Computed values

1. CsRh$_{10}$Al$_8$Te$_2$ (space group Amm2): DFT-r2SCAN mass density 7.48 g/cm3, E$_{hull}$ (compound itself excluded from the hull) 17 meV atom⁻¹, cohesive energy (E$_{coh}$) 5.23 eV atom⁻¹, density of states at the Fermi level 0.30 per eV per atom
2. NdFeSi (space group P4/nmm): r2SCAN+rVV10 formation enthalpy -0.50 eV atom⁻¹
3. aluminum oxychloride (space group Pmmn): r2SCAN+rVV10 volume 14.7 Å3/atom [lab value: volume 16.71 Å³/atom (diffraction)]
4. Co$_5$Ta$_2$Si$_2$O$_{14}$ (space group P$\bar{1}$): r2SCAN+U+rVV10 largest atom-resolved magnetic moment 2.60 Bohr magnetons, μ$_{0M}$ 0.00 T, energy gain of the FM state over the most stable alternative spin configuration -3 meV per magnetic atom
5. NiPt$_2$Be$_3$ (space group P$\bar{3}$m1): DFT-r2SCAN incompressibility 213 GPa
6. Cs$_7$AsTe$_2$ (space group P2/m): r2SCAN+rVV10 shear modulus 5 GPa, modulus of elasticity in tension 13 GPa
7. KAlTe$_2$ (space group I4/mcm): r2SCAN+rVV10 magnetic moment per atom 0.00 μ_B/atom
8. Cs2Y2Ti3O10 (space group P-1): r2SCAN+U+rVV10 volume 13.9 Å3/atom
9. Fe2MnGe (space group Cmcm), interstitial H: DFT-r2SCAN (remark: in a cell of 16 atoms) binding energy of an extra hydrogen atom to the host lattice 0.00 eV, relaxation volume of one H interstitial 0.1 Å³
10. CaNi$_4$Ge$_2$ (space group I4/mcm): DFT-r2SCAN magnetic moment per atom 0.00 μ_B/atom
11. Sc$_3$HfN$_3$ (space group Pm$\bar{3}$m): DFT-r2SCAN volume 13.1 Å3/atom
12. Ca$_4$Sn$_3$Te$_7$ (space group I4/mmm): r2SCAN+rVV10 shear modulus 28 GPa, modulus of elasticity in tension 69 GPa
13. gallium vanadate (space group C2/m): r2SCAN, at 300 K with vibrations r2SCAN volume at 300 K including vibrational effects 11.49 Å3/atom
14. (1 1 1) CoCuAl$_2$ surface (space group Cmme), no spin: DFT-r2SCAN surface energy 1.99 J/m²
15. (1 0 0) Zr$_6$CuAu$_2$ surface (space group Fmmm): DFT-PBEsol electron work function 3.84 eV
16. Pd$_4$Cu$_5$Au$_{11}$ (space group C2/m): DFT-r2SCAN formation enthalpy -0.07 eV atom⁻¹
17. (10$\bar{1}$4) Ca$_4$Nb$_2$O$_9$ surface (space group P$\bar{3}$c1): DFT-r2SCAN surface energy 1.03 J/m²
18. ZnIn$_2$GeN$_4$ (space group Pc): the study of doping limits (r2SCAN, against HSE06's band edges) depth of the n-type pinning level below the bottom of the conduction band -1.20 eV, E$_{pin}$(p-type) − E$_{VBM}$ 1.25 eV
19. (11$\bar{2}$3) Sc$_2$MnAl$_3$ surface (space group R$\bar{3}$m): DFT-r2SCAN surface energy 1.54 J/m²
20. ZnNi$_2$O$_3$(O$_2$) (space group C2/m): DFT-r2SCAN (remark: the magnetic order is undecided) largest atom-resolved magnetic moment 1.18 Bohr magnetons, μ$_{0M}$ 0.27 T, absolute value of the spin polarization at E$_F$ 100 %, energy gain of the FM state over the most stable alternative spin configuration 4 meV per magnetic atom
21. Hf$_3$CoSi$_3$ (space group Cmcm): DFT-r2SCAN incompressibility 176 GPa
22. (1 1 0) ordered In$_{0.25}$Al$_{0.75}$P surface (space group P$\bar{4}$3m): DFT-r2SCAN surface energy 0.95 J/m²
23. K$_2$BiPaO$_6$ (space group F$\bar{4}$3m): DFT-r2SCAN magnetic moment per atom 0.00 μ_B/atom
24. Y$_2$O$_2$(O$_2$) (space group C2/m): r2SCAN+rVV10 formation enthalpy -3.21 eV atom⁻¹
25. RaZn$_3$O$_4$ (space group P2/c): r2SCAN+rVV10 calculated band gap 1.86 eV
26. Ba$_2$ZrTeO$_6$ (space group R3m): DFT-r2SCAN calculated band gap 2.51 eV
27. Ti$_6$Pd$_{16}$Al$_7$ (space group Fm$\bar{3}$m): DFT (LDA) magnetic moment per atom 0.00 μ_B/atom
28. PbScHf$_3$Ta$_2$Sb$_3$S$_{18}$ (space group P321): DFT-r2SCAN magnetic moment per atom 0.00 μ_B/atom
29. CsTa2WTeSe3S2 (space group #1): DFT-r2SCAN volume 28.3 Å3/atom
30. WNiP2 (space group Pmn21): DFT-r2SCAN formation enthalpy -0.41 eV atom⁻¹
31. L10 PtZn: DFT-r2SCAN mass density 15.29 g/cm3, E$_{hull}$ (compound itself excluded from the hull) -79 meV atom⁻¹, cohesive energy (E$_{coh}$) 4.21 eV atom⁻¹, density of states at the Fermi level 0.21 per eV per atom
32. CeTbSe3 (space group Fddd): DFT-r2SCAN shear modulus 23 GPa, modulus of elasticity in tension 58 GPa